When YIn2AlO6 [R3] (-0.8% [0001] uniaxial strain) is calculated with r2SCAN, the a-axis lattice constant is 5.398 Å, the unit-cell edge length c is 14.27 Å, the ρ is 6.110 g/cm^3, the average nearest-neighbour interatomic distance is 2.006 Å, the d_min(In–first shell) is 2.107 Å and the longest In–neighbour distance in the first coordination sphere is 2.292 Å.
We ran PBE on InSc3O6 [R3] ((0001) biaxial strain, ε = +2%) and found that its a-axis lattice constant is 5.526 Å, its unit-cell edge length c is 14.25 Å, its ρ is 4.569 g/cm^3, its average nearest-neighbour interatomic distance is 2.112 Å, its d_min(Sc–first shell) is 2.104 Å and its longest Sc–neighbour distance in the first coordination sphere is 2.235 Å.
We ran PBE+D3(BJ) on SnSSe [P2/m] and found that its a-axis lattice constant is 5.931 Å, its length of lattice vector b is 3.756 Å, its unit-cell edge length c is 6.492 Å, its ρ is 5.275 g/cm^3, its average nearest-neighbour interatomic distance is 2.639 Å and its ∠(a, c) of the conventional cell is 90.65 deg.
We ran PBEsol on BaSnO2S [P4/mmm] (pressure: 2 GPa) and found that its a-axis lattice constant is 4.215 Å, its unit-cell edge length c is 4.924 Å, its ρ is 6.076 g/cm^3, its average nearest-neighbour interatomic distance is 2.353 Å, its d_min(Ba–first shell) is 2.980 Å and its longest Ba–neighbour distance in the first coordination sphere is 3.241 Å.
We ran r2SCAN on rammelsbergite (NiAs2) [Pnnm] (-1.6% biaxial strain in the (001) plane) and found that its a-axis lattice constant is 4.673 Å, its length of lattice vector b is 5.677 Å, its unit-cell edge length c is 3.610 Å, its ρ is 7.233 g/cm^3, its average nearest-neighbour interatomic distance is 2.319 Å and its d_min(As–first shell) is 2.319 Å. In the lab, NiAs2 (Pnnm) shows a = 4.758, b = 5.795, c = 3.544 Å (on the paper's own axes). In the lab, unstrained NiAs2 (rammelsbergite, Pnnm) shows a density of 7.1 g/cm³.
When TaNb2C3 [Immm] (-3.6% biaxial strain in the (100) plane) is calculated with PBE, the a-axis lattice constant is 3.247 Å, the length of lattice vector b is 4.319 Å, the unit-cell edge length c is 9.168 Å, the ρ is 10.40 g/cm^3, the average nearest-neighbour interatomic distance is 2.160 Å and the d_min(Nb–first shell) is 2.160 Å.
We ran r2SCAN on dihafnium nitride [P4_2/mnm] (pressure: 8 GPa) and found that its a-axis lattice constant is 5.249 Å, its unit-cell edge length c is 3.205 Å, its ρ is 13.95 g/cm^3, its average nearest-neighbour interatomic distance is 2.191 Å, its d_min(Hf–first shell) is 2.191 Å and its longest Hf–neighbour distance in the first coordination sphere is 2.209 Å.
We ran PBEsol on ordered Mg0.5Zn0.5O [P3m1] (-1.5% [11-20] uniaxial strain) and found that its a-axis lattice constant is 3.270 Å, its unit-cell edge length c is 5.156 Å, its ρ is 4.278 g/cm^3, its average nearest-neighbour interatomic distance is 1.970 Å, its d_min(Zn–first shell) is 1.978 Å and its longest Zn–neighbour distance in the first coordination sphere is 1.980 Å.
When ordered SnS0.2Te0.8 [I4/mmm] (pressure: 1.5 GPa) is calculated with PBE, the a-axis lattice constant is 4.420 Å, the unit-cell edge length c is 31.11 Å, the ρ is 6.208 g/cm^3 and the average nearest-neighbour interatomic distance is 3.041 Å.
We ran PBE+U on NaMnSn2F11 [C2/m] and found that its a-axis lattice constant is 9.255 Å, its length of lattice vector b is 6.847 Å, its unit-cell edge length c is 7.854 Å and its ∠(a, c) of the conventional cell is 115.8 deg.
When Li3YV4O12 [P1] is calculated with PBE+U, the a-axis lattice constant is 6.379 Å, the length of lattice vector b is 6.387 Å and the unit-cell edge length c is 6.390 Å.
When NbNiAl2 [I-4m2] ((001) biaxial strain, ε = -1.5%) is calculated with PBEsol, the a-axis lattice constant is 3.717 Å, the unit-cell edge length c is 8.239 Å, the ρ is 5.998 g/cm^3, the average nearest-neighbour interatomic distance is 2.628 Å, the d_min(Ni–first shell) is 2.628 Å and the longest Ni–neighbour distance in the first coordination sphere is 2.774 Å.
We ran PBE on TaNbCo3Ga [P-6m2] (-2.4% uniaxial strain along [0001]) and found that its a-axis lattice constant is 4.944 Å, its unit-cell edge length c is 7.488 Å, its ρ is 10.90 g/cm^3, its average nearest-neighbour interatomic distance is 2.481 Å, its d_min(Ga–first shell) is 2.390 Å and its longest Ga–neighbour distance in the first coordination sphere is 2.392 Å.
We ran PBE on LiTlSn2As4 [I-4] (at 3 GPa) and found that its a-axis lattice constant is 6.027 Å, its unit-cell edge length c is 11.81 Å, its ρ is 5.794 g/cm^3, its average nearest-neighbour interatomic distance is 2.517 Å and its average distance from the Tl site to its 4 nearest neighbors is 2.704 Å.
We ran PBE+D3(BJ) on InGa3Se3S [P3m1] ((0001) biaxial strain, ε = -1%) and found that its a-axis lattice constant is 3.750 Å, its unit-cell edge length c is 16.09 Å, its ρ is 5.025 g/cm^3, its average nearest-neighbour interatomic distance is 2.480 Å, its d_min(In–first shell) is 2.603 Å and its longest In–neighbour distance in the first coordination sphere is 2.615 Å.
We ran PBE on KCuZrS3 [Cmcm] (-1% biaxial strain in the (100) plane) and found that its a-axis lattice constant is 3.776 Å, its length of lattice vector b is 14.20 Å, its unit-cell edge length c is 9.728 Å, its ρ is 3.693 g/cm^3, its average nearest-neighbour interatomic distance is 2.497 Å and its d_min(S–first shell) is 2.285 Å. In the lab, KCuZrS3 (Cmcm) shows a = 3.73, b = 13.915, c = 9.754 Å (single crystal, 113 K, single-crystal X-ray diffraction, on the paper's own axes).